Computed values

CuBiO4 [I-4] / PET-MAD-S 1.6 (machine-learned potential) / frequency of the lowest Γ-point optical mode (negative values denote imaginary frequencies): 165.9 cm⁻¹
WO2 [C2/c] / HSE06+D3(BJ) / theoretical band gap: 0.0 eV
CdI2-type VI2 / LDA / largest atomic spin magnetic moment: 2.483 μB
FePtO3 [R-3] / PBEsol (remark: not the ground state) / E_f: -0.7 eV per atom
Mg4IrCu [I422] / PET-OMat-S (machine-learned potential) / K0: 66 GPa
AgNO3 [R-3c] / MACE-MPA-0 (machine-learned potential) / average volume per atom: 14 Å³ per atom; vs lab value: AgNO3 (Pbca): volume 12.97 Å³/atom (diffraction)
Ni8Sn [I4/mmm], +3% biaxial strain in the (001) plane / r²SCAN / frequency of the lowest Γ-point optical mode (negative values denote imaginary frequencies): 115.7 cm⁻¹
BaPbCdO2Cl2 [Cm] / SCAN+rVV10 / theoretical band gap: 3.1 eV
zinc blende InP [F-43m], +3.6% shear strain between [001] and [110] / PBEsol (remark: without LO-TO splitting) / highest-frequency Γ mode without LO–TO splitting: 298 cm⁻¹; vs lab value: unstrained InP (zinc blende, F-43m): highest zone-centre phonon 302 cm⁻¹ (confocal micro-Raman)
CsMgRhCl6 [P312] / BEEF-vdW (remark: without LO-TO splitting) / highest-frequency Γ mode without LO–TO splitting: 316 cm⁻¹
MoS2 [R-3m] / vdW-DF / frequency of the lowest Γ-point optical mode (negative values denote imaginary frequencies): 180.7 cm⁻¹
B2NP [Pmn21] / optPBE-vdW / hole effective mass mh* harmonically averaged over directions: 0.382 m0
TiW6Ga [Amm2] / r²SCAN / E_f: 0.0 eV per atom
BaPbSO6 [P312] / LDA / hole effective mass mh* harmonically averaged over directions: 3.920 m0 / Voigt–Reuss–Hill shear modulus: 37.59 GPa / isotropic Young's modulus in the Voigt–Reuss–Hill (VRH) scheme: 100.7 GPa / C11: 202.5 GPa / C12: 124.0 GPa
YNi4Sn [Cmmm] / PET-OMat-S (machine-learned potential) / average volume per atom: 15 Å³ per atom
BaCa2Bi2 [P-3m1] / r²SCAN / C33: 40.21 GPa / C44: 22.87 GPa / maximum phonon frequency at Γ (simulation cell): 172.8 cm⁻¹ / Poisson's ratio νH in the Hill approximation: 0.253 / longitudinal sound velocity vl (polycrystalline): 3.171 km s⁻¹ / aggregate shear-wave velocity VS: 1.825 km s⁻¹
CsRbGeBr4 [I4mm], +2% biaxial strain in the (110) plane, other dimensions held / r²SCAN / frequency of the lowest Γ-point optical mode (negative values denote imaginary frequencies): -84.23 cm⁻¹ / one-third of the trace of the high-frequency dielectric tensor: 4.350 / orientationally averaged refractive index in the long-wavelength limit: 2.086
TiNbFe [Imma] / PET-OMat-S (machine-learned potential) / K0: 167 GPa
LaW2SiGeC [P4mm] / HISS+SOC / density of states N(E) averaged over approximately EF ± 0.4 eV: 0.255 states/eV per atom / energy of mixing ΔE_mix (reference states: LaW2Si2C and LaW2Ge2C, both in space group P4/mmm): -8.425 meV/atom
Mo2Nb3N5 [P-6m2] / PET-OMat-S (machine-learned potential) / E_f: -0.8 eV per atom
Ca2HfTiSb4 [P2/m] / r²SCAN / D_calc: 6.054 g cm⁻³ / average nearest-neighbor distance: 2.934 Å / lattice parameter a: 7.203 Å / b lattice parameter: 4.155 Å / lattice constant c: 7.657 Å / conventional unit cell angle β: 108.2 degrees
Mn3Ge [I4/mmm], +0.5% biaxial strain in the (100) plane / PBEsol+DMFT (remark: not the ground state) / largest screened d-shell local moment in the paramagnetic phase: 2.023 μB / largest instantaneous d-electron local moment: 2.635 μB
Sc2SSe2 [C2/m] / r²SCAN / hole effective mass mh* harmonically averaged over directions: 0.438 m0
Rb3LaCl6 [C2/m] / r²SCAN / average volume per atom: 37 Å³ per atom